Calculated properties

Formula & Symmetry & experimental value & Theory & Result \\
\hline
copper germanium telluride (Cu$_{2}$GeTe$_{3}$) & Imm2, orthorhombic & - & r2SCAN & magnetization M 0.00 μ_B/atom \\
Ni$_{7}$O$_{8}$ & C2/m, monoclinic & - & r2SCAN+U & V/N 9.5 Å3/atom \\
Os2VGa & Fm-3m & - & PBE & compression modulus 271 GPa \\
Au$_{2}$InGaSe$_{4}$ & I222, orthorhombic & - & r2SCAN+rVV10 & magnetization M 0.00 μ_B/atom \\
NiMn2O4 & Cmc21 & NiMn2O4 (Fd-3m): saturation moment per atom = 0.0943 μB (cation distribution parameter y = 0.80) & r2SCAN+U & maximum local magnetic moment 4.10 μ_B; μ_0M_s 0.00 T; ferromagnetic stabilization energy relative to the lowest competing magnetic order -29 meV per magnetic atom \\
Tc2MnB3 & Cmcm & - & r2SCAN & volumetric mass density 8.29 g/cm3; energy relative to competing phases 4 meV per atom; cohesive energy 6.15 eV/atom; DOS at E$_{F}$ 0.35 per eV per atom \\
CsAuF4 & I4/mcm & - & r2SCAN+rVV10 & magnetization M 0.00 μ_B/atom \\
CaInGe & P63/mmc & - & r2SCAN & V/N 25.3 Å3/atom \\
Zr$_{2}$Mn$_{3}$Cu & R-3m, rhombohedral & - & r2SCAN & magnetization M 1.27 μ_B/atom \\
K$_{4}$PbO$_{3}$ & P2$_{1}$, monoclinic & - & r2SCAN & volumetric mass density 3.97 g/cm3; energy relative to competing phases 30 meV per atom; cohesive energy 3.18 eV/atom \\
Ca$_{8}$N$_{5}$ & F-43m, cubic & - & r2SCAN & volumetric mass density 2.45 g/cm3; energy relative to competing phases 45 meV per atom; cohesive energy 4.02 eV/atom \\
UCu$_{2}$Ge$_{2}$ & I4/mmm, tetragonal & ordered moment = 1.6 μB (ThCr2Si2 type, for U), saturation moment per atom = 0.348 μB (single crystal, 2 K, SQUID magnetometry) & r2SCAN & maximum local magnetic moment 2.52 μ_B; μ_0M_s 0.00 T; magnitude of the spin polarisation P at the Fermi energy 0.0 %; ferromagnetic stabilization energy relative to the lowest competing magnetic order -8 meV per magnetic atom \\
Li2FeSiO4 & Imma & - & r2SCAN+U & calculated VBM–CBM gap 2.71 eV \\
CrMoO$_{4}$ & P-42$_{1}$m, tetragonal & - & HSE06 & calculated VBM–CBM gap 1.48 eV \\
CdZnSiTe$_{4}$ & I-4, tetragonal & - & HSEsol & magnetization M 0.00 μ_B/atom \\
BaSr4S5 & P4/mmm & - & r2SCANh & volumetric mass density 3.74 g/cm3; energy relative to competing phases 23 meV per atom \\